compound; space group; system; theory; cell volume per atom [Å³/atom]; expt.
Mg3SnO; Pm-3m, #221; -; r²SCAN+rVV10; 16.3; -
β-tin Ge; I41/amd, #141; -; DFT (LDA); 18.5; Ge (Fd-3m): volume = 22.64 Å³/atom (298 K, diffraction)
SrMgO2; R-3m, #166; under 4 GPa pressure; DFT (PBE); 12.9; -
RuPd2Pt3Si3; Amm2; -; DFT (r2SCAN); 14.5; -
Cr3P; I-42m, #121; -3% (110) biaxial strain; PET-OMat-S (machine-learned potential); 11.0; -
YLuAl2O6; I-42m, #121; -; rVV10+U; 10.3; -
CoZnSn8; C222, #21; -; DFT (PBE); 24.5; -
AuCu3-type YIn3; Pm-3m, #221; -; DFT (r2SCAN); 24.6; volume = 24.33 Å³/atom (diffraction)
Ti3Ga; I4/mmm, #139; -; DFT (PBEsol); 15.8; Ti3Ga (P63/mmc): volume = 16.54 Å³/atom (diffraction)
ordered In0.5Ga0.5N; P-4m2, #115; -; PET-MAD-S 1.6 (machine-learned potential); 13.4; -
Pb6OTe5; C2/m; -2.4% biaxial strain in the (001) plane; PET-OMat-S (machine-learned potential); 32.6; -
Si2GeC; P-4m2, #115; -0.8% [110] uniaxial strain; GFN1-xTB (tight binding); 16.3; -
ordered ZnS0.875Se0.125; P3m1, #156; under 15 GPa pressure; DFT (PBEsol); 17.0; -
HfTaW; Imma, #74; -; SevenNet-0 (machine-learned potential); 19.3; -
luzonite-type In0.75Ga0.25As; P-43m, #215; -; PET-OMat-S (machine-learned potential); 28.1; -
face-centered cubic Ti; -; -; TPSS; 17.0; Ti (P63/mmc): volume = 17.66 Å³/atom (diffraction)
YbH2; Pnma, #62; +1% [100] uniaxial strain; DFT (PBEsol); 10.8; unstrained YbH2 (Pnma): volume = 11.78 Å³/atom (diffraction)
GeSi3C3Sn; P3m1, #156; -; DFT (PBE); 14.3; -
In3Cu5O4; C2, #5; -; DFT (PBEsol); 16.1; -
FeB-type ZrSi; -; +3% (001) biaxial strain; DFT (PBE); 18.6; unstrained ZrSi (Pnma): volume = 17.41 Å³/atom (diffraction)
hexagonal close-packed Os; -; -2% [11-20] uniaxial strain; DFT (PBEsol); 13.8; unstrained Os (P63/mmc): volume = 13.98 Å³/atom (diffraction)
ordered Zr0.5Ti0.5N; P4/mmm, #123; -0.5% [001] uniaxial strain; PET-OMat-S (machine-learned potential); 11.0; -
TaW; P3m1, #156; -; DFT (PBEsol); 17.1; -
ScAl2N3; P-3m1, #164; -; PET-MAD-S 1.6+D3(BJ) (machine-learned potential); 10.9; -